DFT results

compound, symmetry, theory, result, experimental value
LaCoN3, Cmmm, DFT-r2SCAN, cell volume per atom 12.9 Å³/atom, -
SbSe2, Cm, DFT-HSE06, calculated minimum vertical gap between the valence and conduction bands 0.89 eV; calculated energy gap including spin-orbit interaction 0.86 eV; calculated lowest direct bandgap including spin-orbit interaction 0.86 eV, -
CaYBi, I4/mmm, r²SCAN+rVV10, Ca-3d N(EF) per eV per Ca atom 0.22; Y-4d N(EF) per eV per Y atom 0.84; Bi-6s N(EF) per eV per Bi atom 0.005; Bi-6p N(EF) per eV per Bi atom 0.070, -
Sr2GaBr, P21/m, r²SCAN+rVV10, Ga 4s orbital occupancy per atom 1.4; barycentre of the filled part of the Ga 4s band referenced to the Fermi energy -5.82 eV; Ga 4p orbital occupancy per atom 3.2; barycentre of the filled part of the Ga 4p band referenced to the Fermi energy -1.33 eV; Br 4p orbital occupancy per atom 5.7; barycentre of the filled part of the Br 4p band referenced to the Fermi energy -6.22 eV, -
V4NiGa, Cmmm, DFT-r2SCAN, Vzz(Ni) 3.40 ×10²¹ V/m²; (Vxx − Vyy)/Vzz at the Ni site 0.44; Ni NQCC (absolute value) 13.3 MHz; highest Ni NQR frequency 6.87 MHz; Vzz(Ga) -5.96 ×10²¹ V/m²; (Vxx − Vyy)/Vzz at the Ga site 0.81, -
Bi(SO3)F, P21/m, DFT-r2SCAN, mean Bader effective charge QB of Bi 2.20 e; mean Bader effective charge QB of S 2.62 e; mean Bader effective charge QB of O -1.35 e; mean Bader effective charge QB of F -0.77 e, -
Yb6TeO12, R-3, DFT-r2SCAN, net magnetization 0.00 μB/atom, -
MgGa2S4 (magnesium thiogallate), I-42m, DFT-r2SCAN, cell volume per atom 22.0 Å³/atom, MgGa2S4 (C2/c): volume 20.81 Å³/atom (diffraction)